{"compound": "Ti3NbCo2", "space_group": "Fmm2", "method": "DFT-PBE", "volume per atom [Å³/atom]": 15.0}
{"compound": "Th2RuTe", "space_group": "P63/mmc", "method": "DFT-PBE", "volume per atom [Å³/atom]": 29.0}
{"compound": "NaMgF3", "space_group": "Pm-3m", "measured": "NaMgF3 (Pnma): volume 11.31 Å³/atom (diffraction)", "method": "DFT-HSE06", "volume per atom [Å³/atom]": 11.9}
{"compound": "Na2TaSbO6", "space_group": "R-3", "method": "DFT-HSE06", "volume per atom [Å³/atom]": 11.6}
{"compound": "CsFeCu3As2", "space_group": "P2_1/m", "method": "r²SCAN+rVV10", "volume per atom [Å³/atom]": 19.2}
{"compound": "La4Co2O9", "space_group": "P2", "method": "r²SCAN+U", "volume per atom [Å³/atom]": 12.9}
{"compound": "WMn2B", "space_group": "I4/mcm", "method": "DFT-r2SCAN", "volume per atom [Å³/atom]": 12.8}
{"compound": "BaCu2F8", "space_group": "I422", "method": "DFT-r2SCAN", "volume per atom [Å³/atom]": 16.2}